Computed values

* AlBN2 (P-6m2): LDA calculated smallest direct gap 2.384 eV
* Li4SrTe2Br2 (P4/mmm): PW91 calculated smallest direct gap 2.383 eV
* PbCdSn2S4 (C2/m), -2.25% biaxial strain in the (100) plane, other dimensions held: HSE06@PBE calculated smallest direct gap 0.922 eV
* YSc2InN4 (I-4m2), +1% equibiaxial strain in (001): PBE calculated smallest direct gap 0.780 eV
* Ga3AlP2Sb2 (Pmm2): PBE calculated smallest direct gap 0.173 eV
* Cd2Ti2P3Cl3 (C2/m), at 6 GPa: PBEsol0 calculated smallest direct gap 1.868 eV
* epsilon-indium(II) selenide, -3% equibiaxial strain in (0001): PBE+D3(BJ) calculated smallest direct gap 0.863 eV; vs measured: unstrained InSe (P-6m2): band gap 1.31 eV (4 K, near-band-edge photoluminescence peak)
* Ca2In2O5 (C2/c): r2SCAN calculated smallest direct gap 1.670 eV
* Pb3Ti2ZrO9 (P4/mmm): PBE0 (remark: doubtful: the step to a band edge, which was taken from another method's bands, may not hold here) calculated smallest direct gap 3.749 eV
* GeSO3 (P21/m): LDA calculated smallest direct gap 3.177 eV
* Zn2Hg2Se3Te (Pm), P = 4 GPa: r2SCAN (remark: doubtful: the gap is so narrow that the bands may be crossed or inverted) calculated smallest direct gap 0.094 eV
* spinel tin(IV) nitride: WC calculated smallest direct gap 0.431 eV; vs measured: band gap 1.55 eV (γ, spinel)
* CuAu-ordered GaAlAs2: HSEsol calculated smallest direct gap 1.621 eV
* Cs2Sn4Cl5Br5 (Cm), +2.4% strain along the [100] axis, no transverse cell relaxation: HSE06@PBE calculated smallest direct gap 3.929 eV
* zirconium titanate (I-4m2), (001) biaxial strain, ε∥ = +4.5%, ε⊥ = 0: HSE06 calculated smallest direct gap 3.555 eV; vs measured: unstrained ZrTiO4 (alloy, Pbcn): band gap 3.65 eV (diffuse reflectance at room temperature)
* Ge2ScSbTe5 (Cm): rSCAN calculated smallest direct gap 0.461 eV
* cubic LaAlO3 (Pm-3m): HSEsol calculated smallest direct gap 4.933 eV; vs measured: LaAlO3 (rhombohedral perovskite, R-3c): band gap 5.5 eV (single crystal, 300 K, VUV optical absorption)
* GeSi2N4 (P21/m): GLLB-SC calculated smallest direct gap 5.580 eV
* beta-germanium(IV) nitride: HSE06@PBE calculated smallest direct gap 3.128 eV
* AgAlSSe (Cc), +1.5% equibiaxial strain in (010): HSE06@PBE calculated smallest direct gap 2.463 eV
* WSeTe (R3m): HSE06@PBE calculated smallest direct gap 1.944 eV
* InAl2As2P (P3m1): PBEsol calculated smallest direct gap 0.867 eV
* titanic chloride (P2/c): HSE03 calculated smallest direct gap 3.451 eV
* Pb3ZrSn2O9 (Cmmm): r2SCAN calculated smallest direct gap 3.147 eV
* tantalum(V) oxide (Cmmm), P = 7.5 GPa: GW (G₀W₀@PBEsol) calculated smallest direct gap 4.270 eV; vs measured: Ta2O5 (Amm2) at ambient pressure: band gap 4.0 eV (powder, diffuse reflectance)
* InAlP2 (P-4m2), +1.6% biaxial strain in the (001) plane: HSE06@PBE calculated smallest direct gap 2.272 eV; vs measured: Al0.5In0.5P (alloy, F-43m): smallest direct gap 2.69 eV (film, 5 K)
* Na5LiS6 (Amm2), -0.75% equibiaxial strain in (001): HSE06@PBE calculated smallest direct gap 2.729 eV
* NaN3 (C2/m): HSE06@PBE calculated smallest direct gap 5.658 eV
* LiBiHf2O6 (C2/m), +1.6% biaxial strain in the (001) plane: HSE06@PBE calculated smallest direct gap 4.408 eV
* sodium lanthanum titanate (Fm-3m), P = 12 GPa: vdW-DF-cx calculated smallest direct gap 1.853 eV
* cubic perovskite calcium zirconium oxide: HSE06@PBE calculated smallest direct gap 5.654 eV
* AlScO3 (P3m1), P = 4.5 GPa: HSE06 calculated smallest direct gap 5.517 eV